{"compound": "ordered Sc0.25Ga0.25Al0.5N", "space_group": "P4mm, no. 99", "method": "B3LYP", "theoretical smallest direct gap [eV]": 2.359}
{"compound": "HfRhCoAl", "space_group": "P4mm, no. 99", "method": "PBEsol", "density [g/cm³]": 10.70, "mean distance to the nearest neighbour [Å]": 2.611, "lattice constant a [Å]": 3.115, "lattice constant c [Å]": 5.874, "mean distance from the Hf site to its 14 nearest neighbours [Å]": 2.847}
{"compound": "rock-salt zirconium mononitride", "space_group": "Fm-3m, no. 225", "system": "-2.25% biaxial strain parallel to (001)", "method": "PBEsol", "density [g/cm³]": 7.687, "mean distance to the nearest neighbour [Å]": 2.225, "shortest distance from Zr to its first shell of neighbours [Å]": 2.225, "longest distance from Zr to its first shell of neighbours [Å]": 2.296, "strain normal to the (001) plane [%]": 0.888, "measured": "unstrained ZrN (NaCl type, Fm-3m): density = 7.349 g/cm³ (X-ray density)"}
{"compound": "WC-type tantalum mononitride", "system": "at 3 gigapascals", "method": "PET-MAD-S 1.6 (machine-learned potential)", "volume [Å³ per atom]": 11, "measured": "TaN (P-6m2) at ambient pressure: volume = 10.78 Å³/atom (diffraction)"}
{"compound": "alpha-gallium(III) oxide", "system": "at 12 gigapascals", "method": "PBEsol", "remark": "without LO-TO splitting", "highest zone-center phonon [cm⁻¹]": 722, "measured": "Ga2O3 (corundum, R-3c): highest zone-centre phonon = 686.7 cm⁻¹ (film, Raman scattering)"}
{"compound": "WHfN2", "space_group": "P-6m2", "method": "PBEsol", "remark": "without LO-TO splitting", "highest zone-center phonon [cm⁻¹]": 601}
{"compound": "RhPtAl2", "space_group": "P4/mmm, no. 123", "method": "PBEsol", "volume [Å³ per atom]": 14}
{"compound": "CsBr2F", "space_group": "P4/mmm, no. 123", "method": "r2SCAN", "lattice constant a [Å]": 4.271, "lattice constant c [Å]": 7.324, "density [g/cm³]": 3.873, "mean distance to the nearest neighbour [Å]": 2.559, "shortest distance from F to its first shell of neighbours [Å]": 2.478, "longest distance from F to its first shell of neighbours [Å]": 2.478}